Crystal & Symmetry & Functional & Remark & Result & lab value \\
\hline
Au$_4$GaSn & C2/m, monoclinic & DFT-r2SCAN & - & electrons per atom (filled shells, Sn 5s) 1.7; band centre from the Fermi level (filled shells, Sn 5s) -7.15 eV; electrons per atom (filled shells, Sn 5p) 2.7; band centre from the Fermi level (filled shells, Sn 5p) -4.16 eV & - \\
V2Pd8Ge & Immm & DFT-r2SCAN & - & quadrupole coupling size (Ge) 36.0 MHz; highest NQR line (Ge) 5.81 MHz & - \\
C10H18N8S2 & C2/c & r²SCAN+rVV10 shifted to the HSE06 gap & - & refractive index at long wavelengths 1.71; electronic permittivity 2.94; refractive index at 589 nm 1.74; birefringence at long wavelengths 0.180; birefringence at 589 nm 0.199; Abbe number 38 & - \\
Fe$_4$Co$_3$ & R$\bar{3}$m, rhombohedral & DFT-r2SCAN & metallic, and in good metals electrons carry most of the heat & bulk over shear modulus 1.78; longitudinal sound speed 6.46 km/s; transverse sound speed 3.66 km/s; mean sound speed 4.07 km/s; Debye temperature 539 K; minimum lattice thermal conductivity 1.5 W/(m K) & - \\
Pm2O3 & Ia-3 & DFT-r2SCAN & - & bulk modulus 137 GPa & - \\
PdVSe$_4$ & Cm, monoclinic & r²SCAN+rVV10 & - & bulk over shear modulus 2.22; longitudinal sound speed 3.13 km/s; transverse sound speed 1.66 km/s; mean sound speed 1.86 km/s; Debye temperature 199 K; minimum lattice thermal conductivity 0.47 W/(m K) & - \\
BiZnO$_2$Cl & P2$_1$/m, monoclinic & r²SCAN+rVV10 shifted to the HSE06 gap & - & refractive index at long wavelengths 2.04; electronic permittivity 4.18; refractive index at 589 nm 2.10; birefringence at long wavelengths 0.046; birefringence at 589 nm 0.052; Abbe number 27 & - \\
Nb$_{15}$Mo & Cmmm, orthorhombic & DFT-r2SCAN & - & interband ε2 (0.5 eV) 55; interband ε2 (0.75 eV) 16; interband ε2 (1 eV) 11; interband ε2 (1.25 eV) 13; interband ε2 (1.5 eV) 16; interband ε2 (2 eV) 20 & - \\
La$_2$Zn$_5$Al$_3$ & Ibam, orthorhombic & DFT-r2SCAN & - & elastic constant (C44) 60.3 GPa; elastic constant (C55) 60.6 GPa; elastic constant (C66) 60.1 GPa & - \\
KSr$_2$NbO$_5$ & Immm, orthorhombic & DFT-r2SCAN & - & quadrupole coupling size (Sr) 44.9 MHz; highest NQR line (Sr) 7.25 MHz; field gradient Vzz (Nb) -7.38 ×10²¹ V/m²; field gradient's asymmetry (Nb) 0.57; quadrupole coupling size (Nb) 57.1 MHz; highest NQR line (Nb) 9.26 MHz & - \\
CuAl$_2$Se$_4$ & P$\bar{4}$2m, tetragonal & DFT-r2SCAN & - & interband ε2 (3 eV) 0.53; interband ε2 (5 eV) 7.1 & - \\
8H-silicon carbide & P6$_3$mc, hexagonal & DFT-HSE06 & - & computed least direct gap 3.85 eV; computed band gap with spin-orbit coupling 2.65 eV & band gap = 2.8 eV (8-layer polytype, optical); SiC (3C, F-43m): smallest direct gap = 6.0 eV (298 K) \\
Rb$_3$InNp$_2$S$_6$ & C2/m, monoclinic & r²SCAN+rVV10 & - & site moments (In) 0.04 μB; site moments (Np) 3.64 μB & - \\
CaNiSn$_2$ & P2$_1$/m, monoclinic & DFT-r2SCAN & - & electrons per atom (filled shells, Ni 3d) 9.0; band centre from the Fermi level (filled shells, Ni 3d) -1.86 eV; electrons per atom (filled shells, Sn 5s) 1.5; band centre from the Fermi level (filled shells, Sn 5s) -7.63 eV; electrons per atom (filled shells, Sn 5p) 3.2; band centre from the Fermi level (filled shells, Sn 5p) -2.84 eV & - \\
Mg$_2$Ru$_3$Ga$_5$ & C2/c, monoclinic & DFT-r2SCAN & - & states at the Fermi level per eV per atom of its element (Ru 4d) 0.66; states at the Fermi level per eV per atom of its element (Ga 4s) 0.043; states at the Fermi level per eV per atom of its element (Ga 4p) 0.22 & - \\
HoFe2B2 & #139 & DFT-r2SCAN & - & volume 11.6 Å³/atom & - \\